DFT results

crystal, space group, case, experimental value, theory, remark, result
CuZnSe₂, R3m, -1% (0001) biaxial strain, -, PET-OMat-S (machine-learned potential), -, "energy relative to the unstrained cell 1.221 meV/atom; mean in-plane stress, positive in tension -0.873 GPa"
21R-SiC, R3m, -0.8% biaxial strain in the (0001) plane, -, PET-MAD-S 1.6 (machine-learned potential), -, "energy relative to the unstrained cell 2.276 meV/atom; mean in-plane stress, positive in tension -4.498 GPa"
titanium orthosilicate, I4̄, -, -, GW (G₀W₀@PBE), -, calculated smallest direct gap 7.158 eV
ordered Cd₀.₅Zn₀.₅O, R3m, pressure: 2 GPa, -, PBEsol, -, lowest optical phonon at the zone centre (negative if imaginary) 56.33 cm⁻¹
InAlO3, P63/mmc, -, -, RPBE, -, calculated band gap 2.1 eV
WRu₄Ir, Amm2, "-3.6% strain along the [100] axis, no transverse cell relaxation", -, PET-OMat-S (machine-learned potential), -, "energy relative to the unstrained cell 36.32 meV/atom; uniaxial stress, positive in tension -23.72 GPa"
hexagonal vanadium diboride, -, [11̄00] axis strained uniaxially by -1.6%, -, PBE, without LO-TO splitting, highest zone-center phonon 961 cm-1
NiZnSn₂, P3̄m1, pressure: 7.5 GPa, -, PBEsol, -, density of states within about 0.2 eV of the Fermi level 0.347 states/eV per atom; mean Fermi velocity 9.527 10⁵ m/s
Ga2TeSe, -, "sheet, -1% uniaxial strain in its plane, at right angles to a shortest lattice vector", -, SevenNet-l3i5+D3(BJ) (machine-learned potential), -, lowest optical phonon at the zone centre (negative if imaginary) 35.45 cm⁻¹
CoCuSi₂, Pmc2₁, +1% (001) biaxial strain, -, PBEsol, -, "density of states within about 0.2 eV of the Fermi level 0.309 states/eV per atom; energy relative to the unstrained cell 2.017 meV/atom; mean in-plane stress, positive in tension 2.294 GPa"
Sr₄CuCoN₄, C2/m, +0.5% (001) biaxial strain, -, PBEsol, -, energy relative to the unstrained cell 0.304 meV/atom
AuLiTe₄, P2/c, -, -, r2SCAN, doubtful: it includes the strain energy of another functional's geometry, formation energy -0.3 eV/atom
iron metagermanate, C2/c, +1.5% (001) biaxial strain, "FeGeO3 (C2/c): a = 9.787, b = 9.132, c = 5.195 Å (powder, X-ray diffraction, on the paper's own axes)", PBE, -, lattice constant a 10.66 Å; lattice constant b 9.227 Å; lattice constant c 5.441 Å; density 4.686 g/cm³; mean distance to the nearest neighbour 1.824 Å; shortest distance from Fe to its first shell of neighbours 1.945 Å
YGaInN₃, P3m1, -, -, PBE+rVV10L, -, hole mass (harmonic mean over directions) 0.682 m_e
Ga₂GeSiO₇, Cm, -, -, r2SCAN, -, calculated smallest direct gap 3.573 eV
Co4GeSi3, R3, at 1.5 GPa, -, PBE, -, lattice constant a 6.307 Å; lattice constant c 7.784 Å; density 7.294 g/cm³; mean distance to the nearest neighbour 2.328 Å; shortest distance from Si to its first shell of neighbours 2.316 Å; longest distance from Si to its first shell of neighbours 2.793 Å
ordered Sn₀.₂₅Ge₀.₇₅, P4̄m2, atomic ordering with Pmm2 symmetry, -, PET-OMat-S (machine-learned potential), -, volume 27 Å³/atom
ReGa₃, P4₂/mnm, -, -, r2SCAN, -, volume 18 Å³/atom
Co₂PtNi₅, P4/mmm, -, -, PBEsol, -, volume 11 Å³/atom
InGa₃Al₃Sb₇, Cm, -, -, PBEsol, -, density 5.019 g/cm³; mean distance to the nearest neighbour 2.664 Å; lattice constant a 14.52 Å; lattice constant b 4.382 Å; lattice constant c 13.15 Å; β of the conventional cell 95.77 °
ordered Sn₁.₅Ge₀.₅C, P3m1, -, -, SCAN, doubtful: it includes the strain energy of another functional's geometry, formation energy 0.8 eV/atom
BaAg₂ZrTe₄, Cmm2, -, -, PBE, -, longest distance from Zr to its first shell of neighbours 2.765 Å
Mn₃Tl₂Te₆O₁₈, P1̄, -, -, r2SCAN, -, largest spin moment on one atom 4.520 μB
aluminum nitride, -, [0001] axis strained uniaxially by +2%, -, BLYP, -, "hole mass (harmonic mean over directions) 0.762 m_e; energy relative to the unstrained cell 4.542 meV/atom; uniaxial stress, positive in tension 6.819 GPa"
cristobalite-type germanium dioxide, P4₁2₁2, -, "a = 4.99, c = 7.06 Å (α-cristobalite type); GeO2 (phase not stated): density = 4.228 g/cm³ (given as specific gravity)", PBE, -, density 3.685 g/cm³; mean distance to the nearest neighbour 1.779 Å; lattice constant a 5.078 Å; lattice constant c 7.313 Å; shortest distance from Ge to another atom 1.779 Å
ordered MgS₀.₅Te₀.₅, P4̄m2, -, -, HSE06@PBE, -, calculated band gap 2.4 eV
ordered Ga₀.₅Al₀.₅Sb, Cm, -, -, PET-MAD-S 1.6 (machine-learned potential), -, formation energy -0.2 eV/atom
ordered Sn₀.₅Si₀.₅O₂, P2₁, pressure: 6 GPa, -, PBE, -, density 4.804 g/cm³; mean distance to the nearest neighbour 1.772 Å; shortest distance from Si to its first shell of neighbours 1.632 Å; longest distance from Si to its first shell of neighbours 1.705 Å; change in volume -26.96 %
Ba₃Ti₂SnO₉, Cmm2, -, -, rigid-ion Morse (force field), doubtful, bulk modulus 160 GPa
Ga₅ScN₆, P3m1, -, -, PBE, -, static dielectric constant 12
ScInAl2N4, I-4, "+2.4% uniaxial strain along [001], other dimensions held", -, PBEsol, -, static dielectric constant 11
Ag4Bi, Ccce, at 1.5 GPa, -, r2SCAN, -, calculated band gap 0.0 eV